[GGA-PBEsol] SrTiO3 (P4mm), on the lattice of BaTiO3 (remark: without LO-TO splitting): highest optical phonon frequency at Γ = 559 cm-1 [experiment: unstrained SrTiO3 (cubic perovskite, Pm-3m): highest zone-centre phonon 546 cm⁻¹ (earlier experimental reports)]